DFT results

Crystal, Space group, System, Method, Remark, Result, observed
V2CSn MAX phase, -, "(11-20) slab, 7.7 Å thick film", rev-vdW-DF2, -, computed bandgap 0.00 eV, -
Ni2Cu13, P-1, -, r²SCAN, -, mean density of states in a window of roughly ±0.4 eV centred on EF 0.404 states/eV per atom, -
copper nitride, Pm-3m, "palladium-on-copper substitution (PdCu), 1 of 24 replaced", HSE06, -, computed widest band gap in the vicinity of the Fermi level 0.616 eV; computed gap between the highest occupied and lowest unoccupied levels 0.000 eV, "undoped Cu3N (anti-ReO3, Pm-3m): optical gap 1.92 eV (UV-vis absorption)"
Pb3S2Te, C2/c, "(0 1 0) slab, 13.0 Å thick film", GGA-PBEsol, -, IP 4.71 eV, -
Mg6IrZn, I4/mmm, -, PET-OMat-S (machine-learned potential), -, ΔEf -0.14 eV atom⁻¹, -
magnesium orthovanadate, R-3m, "(0001) slab, 4.6 Å thick film", HSE06, -, surface formation energy 2.01 J m-2, -
Ag4In5, C2/m, "(100) surface, 15.0 Å film", HSE06, doubtful, mean density of states in a window of roughly ±0.2 eV centred on EF 0.358 states/eV per atom, -
InAl5As6, C2, "(100) surface, 6.1 Å film", HSE06, -, computed bandgap 1.11 eV, -
Ca2ZnGa4Al3, C222, "indium-on-gallium substitution (InGa) (site 2 of 3), 1 of 12 replaced", r²SCAN, -, a-axis lattice constant 6.032 Å; unit-cell parameter b 6.055 Å; c 10.98 Å; average distance from the dopant site to its 4 nearest neighbors 2.710 Å; volumetric strain based on volume per atom 1.620 %, -
Na2AgCl3, I4/mmm, "(001) surface, 8.3 Å film", HSE06, -, mean nearest-neighbour distance 2.768 Å; vertical distance between the film's topmost and bottommost nuclei 5.661 Å; shortest interatomic distance 2.722 Å, -
ScBiS3, P21/m, -, GGA-PBEsol, -, compression modulus 35 GPa, -
Cu6HfZr2As6, P-31m, -, HSE06, -, computed bandgap 0.00 eV, -
MnNi4Si6, I-42m, -, MACE-MPA-0 (machine-learned potential), -, compression modulus 137 GPa, -
Mg2CdHgZn4Te8, Amm2, -, B1WC, doubtful: it includes the strain energy of another functional's geometry, mixing enthalpy with respect to I-42m MgCdZn2Te4 and I-42m MgHgZn2Te4 0.071 meV atom⁻¹, -
Zr3AlS, Cmcm, "neutral S-on-Al antisite, 30-atom cell", LDA, -, mean density of states in a window of roughly ±0.4 eV centred on EF 0.661 states/eV per atom, -
ZrNb3V8, P3m1, "iron-on-vanadium substitution (Fe_V) (site 2 of 4), 1 of 24 replaced", GGA-PBEsol, -, substitution energy -0.91 eV, -
CoGaSn, Ima2, -, BEEF-vdW, -, average volume per atom 16.7 Å^3/atom, -
Pb4SnS3Se2, Imm2, "(1 0 0) slab, 8.4 Å thick film", r²SCAN, -, surface formation energy 0.23 J m-2, -
BaIrRh2In4, R-3m, "(10-10) slab, 5.2 Å thick film", r2SCAN+SOC, -, work function 3.61 eV, -
In3P2As, Cc, "(0 1 0) slab, 18.9 Å thick film", MVS, -, IP 5.67 eV, -
Ni2GeO4, Fd-3m, "Zr substituting for Ni, 1 in 8", GAM, -, net spin magnetic moment per cell 12 μB; highest spin moment of any atom 1.484 μB, -
Nb6Zn7, R-3m, "indium-on-zinc substitution (InZn) (6-fold site), 1 of 28 replaced", r2SCAN+D3(BJ)+SOC, -, mean density of states in a window of roughly ±0.4 eV centred on EF 0.583 states/eV per atom, -
ZrTaS2Te2, P3m1, "vanadium-on-tantalum substitution, 1 of 4 replaced", LDA, -, mean density of states in a window of roughly ±0.4 eV centred on EF 0.476 states/eV per atom; spin polarisation of the electronic states near the Fermi level 9.30 %; net spin magnetic moment per cell 2.655 μB; highest spin moment of any atom 1.782 μB, -
La2ZnIrO6, P21/c, "(0 1 0) slab, 5.7 Å thick film", r²SCAN, -, highest spin moment of any atom 0.519 μB, -
RbLiTe, P4/nmm, -, PET-OMat-S (machine-learned potential), -, average volume per atom 33.0 Å^3/atom, -
CsAu3Se2, C2/m, -, GGA-PBEsol, -, average volume per atom 29.6 Å^3/atom, CsAu3Se2 (P-3m1): volume 29.64 Å³/atom (diffraction)
Zr4NbZn3, P4/mmm, -, optB88-vdW, -, mean density of states in a window of roughly ±0.4 eV centred on EF 0.899 states/eV per atom, -
MnFe11Ir4, Pm-3m, -, OFR2, -, net magnetization 2.27 μB per atom, -
SrAuCuGe2, I-4m2, "silicon-on-germanium substitution (SiGe), 1 of 10 replaced", r2SCAN+SOC, -, mean density of states in a window of roughly ±0.4 eV centred on EF 0.313 states/eV per atom, -
CaCu2Zn3, P6/mmm, -, r2SCAN+SOC, -, mean density of states in a window of roughly ±0.4 eV centred on EF 0.422 states/eV per atom, -
NbAu4, I4/m, -, vdW-DF-C09, -, mean density of states in a window of roughly ±0.2 eV centred on EF 0.919 states/eV per atom, -
A15 Mo3Pt, -, "lead-on-platinum substitution (PbPt), 1 of 8 replaced", r²SCAN, -, substitution energy 2.04 eV, -